Calculated properties

crystal  symmetry  case  method  theoretical band gap [eV]  measured
cubic MnCd3O4  Pm-3m, cubic  -1.5% [001] uniaxial strain  DFT (PBE)  0.00  -
tetragonal Zr2GaAgO6  P4/mmm, tetragonal  -  DFT (PBE)  0.00  -
rhombohedral FeNi3  R-3m, rhombohedral  -2% [11-20] uniaxial strain  DFT (PBEsol)  0.00  -
triclinic InAlGa2Y2N6  P1, triclinic  +0.8% biaxial strain parallel to (001)  r2SCAN meta-GGA  2.42  -
monoclinic PtNi2Ir5  Pm, monoclinic  at 6 GPa  r2SCAN meta-GGA  0.00  -
cubic BiGaSr2O6  Fm-3m, cubic  in the Sr2GaTaO6 lattice  DFT (PBEsol)  0.00  -
monoclinic ZrHf2S6  C2/m, monoclinic  -  PBE+D3(BJ)  0.77  -
tetragonal SnPbO2  P4mm, tetragonal  +3.6% biaxial strain parallel to (001)  HSE06@PBE  1.74  -
SnSiO4  Cmmm  -1% biaxial strain in the (001) plane  DFT (PBE)  1.99  -
Sr3HfTi2O9  P-3m1  +3% biaxial strain in the (0001) plane  HSE06 hybrid DFT  3.46  -
orthorhombic ordered Si0.5Ge0.5O2  Cmmm, orthorhombic  -1.5% biaxial strain parallel to (001)  GW (G0W0@PBE)  5.82  -
rock-salt PbSe  Fm-3m  -  DFT-LDA  0.26  band gap = 0.27 eV (powder, diffuse reflectance)
baddeleyite (ZrO2)  -  -  GW (G0W0@PBEsol)  5.20  band gap = 5.5 eV
trigonal ordered Na0.5Li0.5Se  P3m1, trigonal  ordering with P3m1 symmetry, 25% of pairs unlike  PBE+D3(BJ)  0.35  -
orthorhombic NiIrRu2  Pmm2, orthorhombic  uniaxial ε_[100] = +1.5%, ε_⊥ = 0  DFT (PBE)  0.00  -
monoclinic Al3Ga3In2N8  Pm, monoclinic  -3% biaxial strain parallel to (001)  HSE06@PBE  2.06  -
tetragonal Hf5C2N3  I4/mmm, tetragonal  -1.2% [001] uniaxial strain  DFT-LDA  0.00  -
orthorhombic ordered Ge0.25Si0.75O2  Immm, orthorhombic  (001)-plane biaxial strain: +1.5%, cell clamped out of plane  HSE06@PBE  5.46  -
wurtzite AlN  -  +2.4% biaxial strain parallel to (11-20)  GW (G0W0@PBE)  5.49  unstrained AlN (2H, P63mc): band gap = 6.2 eV (300 K)
trigonal V2SSe2  P-3m1, trigonal  at 2 GPa  PBE+D3(BJ)  0.00  -
rhombohedral PbInS  R-3m, rhombohedral  at 3 GPa  r2SCAN meta-GGA  0.00  -
CuAu-ordered In0.5Ga0.5P  -  -  HSE06 hybrid DFT  1.87  In0.5Ga0.5P (alloy, F-43m): band gap = 1.9 eV (298 K, direct, random alloy (disordered Ga/In))
BN  Fmm2  -  DFT-LDA  3.22  BN (P63/mmc): optical gap = 5.96 eV (luminescence excitation)
HfSSe  P3m1  -  DFT (PBEsol)  0.47  -
trigonal ordered In0.5Al0.5N  P3m1, trigonal  -0.75% [0001] uniaxial strain  HSE06@PBE  2.14  In0.5Al0.5N (alloy, wurtzite, P63mc): optical gap = 2.56 eV (film, sputtered on sapphire, degenerate n-type 10^20-10^21 cm-3, Burstein-Moss shifted)
monoclinic ordered Zr0.25Ti0.75O2  Cm, monoclinic  +3% biaxial strain parallel to (010)  DFT (PBEsol)  2.55  -
clinopyroxene MgGeO3  C2/c, monoclinic  -  r2SCAN meta-GGA  3.02  MgGeO3 (Pbca): optical gap = 5.68 eV (polycrystal, 295 K, diffuse reflectance)
BaYCuCoO5  P4mm  +3% uniaxial strain along [100]  DFT (PBEsol)  0.00  -
trigonal HgPb2STe2  P3m1, trigonal  -  r2SCAN0  1.95  -
trigonal ordered Si0.5Ge0.5  P3m1, trigonal  at 1 GPa  PBE0  1.68  Si0.5Ge0.5 (alloy, amorphous): optical gap = 1.45 eV (film, hydrogenated a-Si,Ge:H, about 50 at.% Ge, glow discharge, Tauc plot)
Sb2SeTe2  -  2D sheet, ε_xx = +1.5%, other strain components zero, x ∥ shortest lattice vector  r2SCAN+D3(BJ)  0.88  -
ReSSe  -  2D sheet, in the WSSe lattice  DFT (PBE)  0.00  -